Calculated properties

Compound, Space group, System, Method, Remark, Result, experiment
BaCdOS, -, "(11-20) film, about 8 Å thick (on the ordered crystal's own axes), with Ca for the outermost Ba", PBEsol, -, electron affinity (EA) 3.3 eV, -
hexagonal Al3 Ir1, "P63/mmc, No. 194", "(0001) face, 3.9 Å thick", LDA, -, calculated band gap 0.0 eV, -
NbCoTe2, Cmce, -, PBEsol, doubtful: it includes the strain energy of another functional's geometry, ΔE_f -0.3 eV atom⁻¹, -
NbWGe4, C2/m, -, optB86b-vdW, doubtful: it includes the strain energy of another functional's geometry, ΔE_f -0.1 eV atom⁻¹, -
tetragonal In1 Pd6 Ti1, "P4/mmm, No. 123", -, rMS-RPBEl, -, mean density of states in a window of roughly ±0.4 eV centred on E_F 0.527 states/eV per atom, -
SrSeO3, Pnma, "(100) surface, 12.5 Å film", HSE06, -, E_vac − E_VBM 6.4 eV, -
monoclinic Li4 S5 Se1 Si2, "Cm, No. 8", -, HSE06, -, calculated band gap 4.0 eV, -
Sc2CoAl3, P63/mmc, -, r2SCAN, -, ΔE_f -0.6 eV atom⁻¹, -
trigonal F6 In1 Mo1 Zn1, "P312, No. 149", -, N12, -, magnetic moment 0.3 μ_B/atom, -
cubic Al1 Mo1 Ti1 W1, "F-43m, No. 216", -, PET-OMAD-S (machine-learned potential), without LO-TO splitting, highest optical phonon frequency at Γ 339 cm-1, -
orthorhombic As3 Cd2 Cs1 Mg2, "Pmmm, No. 47", -, M11, -, calculated widest DOS gap near the Fermi level E_F 5.324 eV; calculated energy of the lowest unoccupied state relative to the highest occupied state 5.324 eV, -
SrSnO3, Imma, "S substituting for O (3-fold site), 16.7% S", HISS, -, calculated widest DOS gap near the Fermi level E_F 3.010 eV; calculated energy of the lowest unoccupied state relative to the highest occupied state 3.010 eV, "undoped SrSnO3 (Pnma): optical gap 4.1 eV (roughly, an indirect gap, at an unstated temperature)"